First-principles data

rhombohedral N5 Sc4 Y1 in R-3m, No. 166 was studied in GGA-PBEsol, where its formation energy equals -2.02 eV/atom.
A sheet of PtS2 was studied in rev-vdW-DF2, where its mean in-plane Young's modulus of the sheet equals 83.76 N/m.
Within LDA, a sheet of WHfS3Se is found to have a density of states within about 0.2 eV of the Fermi level of 0.549 states/eV per atom.
Within GFN1-xTB (tight binding), HfTiZr2S8 in C222 (+3% biaxial strain in the (100) plane, other dimensions held) (remark: doubtful) is found to have a hole mass (harmonic mean over directions) of 0.733 m_e.
Within GGA-PBEsol, tetragonal Al1 Mn2 Zn1 in P4/mmm, No. 123 (-1.6% uniaxial strain along [001]) is found to have a lattice constant a of 2.722 Å, a lattice constant c of 6.862 Å, a density of 6.606 g/cm³, a mean distance to the nearest neighbour of 2.578 Å, a shortest distance from Mn to its first shell of neighbours of 2.578 Å and a longest distance from Mn to its first shell of neighbours of 2.722 Å.
Within MS2, monoclinic Ge1 N8 Si5 in Pm, No. 6 (-3% biaxial strain in the (010) plane, other dimensions held) is found to have a calculated band gap of 4.44 eV.
Within GGA-PBE, LaY3Si6N8O6 in Cm (remark: doubtful: it includes the strain energy of another functional's geometry) is found to have a formation energy of -2.16 eV/atom.
As measured, CdSe (P63mc) has a volume of 28.05 Å³/atom (diffraction). Within RPBE, sphalerite-type cadmium selenide is found to have a volume of 31.2 Å³/atom.
Within LDA, CdZn3SSe3 in R3m (+2% uniaxial strain along [1-100], other dimensions held) is found to have a mean electron effective mass of 0.09 m_e.
Within HSE06@PBE, GeSi7C8 in P3m1 is found to have a calculated band gap of 2.89 eV.
Within PET-OMAD-S+D3(BJ) (machine-learned potential), hexagonal Cs2 N2 Se1 Zn3 in P6/mmm, No. 191 (at 3 GPa) is found to have a volume of 25.0 Å³/atom.
Within PET-OMat-S (machine-learned potential), MnRuCo2Si2 in P-3m1 is found to have a bulk modulus of 206 GPa.
In the lab, Ta (P-421m) shows a volume of 18.41 Å³/atom (diffraction). Within GGA-PBEsol, fcc tantalum is found to have a volume of 18.2 Å³/atom.
Experimentally, WS2 (single layer, P63/mmc) has a hole mass of 0.4 m_e (monolayer, film, 110 K, ARPES). Within rVV10, 2H-tungsten disulfide (remark: doubtful) is found to have a hole mass (harmonic mean over directions) of 0.686 m_e.
Within PET-MAD-S 1.6 (machine-learned potential), rhombohedral Al3 Ga4 In1 Sb8 in R3m, No. 160 is found to have a shear modulus (Hill average) of 26.06 GPa, a Young's modulus (Hill average) of 66.23 GPa, an elastic constant C11 of 87.88 GPa, an elastic constant C12 of 30.66 GPa, an elastic constant C13 of 25.13 GPa and an elastic constant C33 of 95.59 GPa.
hexagonal Mn1 Pb1 S3 in P6_3mc, No. 186 was studied in MACE-MPA-0 (machine-learned potential), where its lowest optical phonon at the zone centre (negative if imaginary) equals -87.13 cm⁻¹.
In experiments on unstrained GaN (P63mc), the volume is 11.52 Å³/atom (diffraction). wurtzite GaN in P63mc (-1% uniaxial strain along [0001]) was studied in GGA-PBEsol, where its volume equals 11.3 Å³/atom.
Within B3LYP, trirutile lithium hexafluorotitanate (-0.5% uniaxial strain along [100]) is found to have a calculated smallest direct gap of 6.817 eV.
Within GGA-PBEsol, HfTiO4 in I41md (+1.5% biaxial strain in the (001) plane) is found to have a strain normal to the (001) plane of -0.886 %.
Experiment gives BaSnO3 (Pm-3m) a = 4.12 Å (perovskite) and a density of 7.24 g/cm³. cubic BaSnO3 in Pm-3m was studied in GGA-PBEsol, where its lattice constant a equals 4.123 Å, its density equals 7.202 g/cm³, its mean distance to the nearest neighbour equals 2.232 Å, its shortest distance from Sn to its first shell of neighbours equals 2.062 Å and its longest distance from Sn to its first shell of neighbours equals 2.062 Å.
trigonal Ba1 O9 Sr2 Ti3 in P-3m1, No. 164 (+2% biaxial strain in the (0001) plane) was studied in GGA-PBE, where its hole mass (harmonic mean over directions) equals 1.205 m_e, its energy relative to the unstrained cell equals 10.31 meV/atom and its mean in-plane stress, positive in tension equals 6.665 GPa.
rhombohedral Li1 Pr1 Tl2 in R-3m, No. 166 (-3.6% biaxial strain in the (10-10) plane, other dimensions held) was studied in GGA-PBE, where its mean distance to the nearest neighbour equals 3.111 Å, its shortest distance from Li to its first shell of neighbours equals 3.094 Å and its longest distance from Li to its first shell of neighbours equals 3.298 Å.
Within PBE+D3, monoclinic Mg1 O4 Zn3 in Pm, No. 6 (+1.5% shear strain between [100] and [001]) is found to have a hole mass (harmonic mean over directions) of 0.636 m_e.
Within HSE, hexagonal B3 N4 Sb1 in P-6m2, No. 187 is found to have a calculated band gap of 0.00 eV.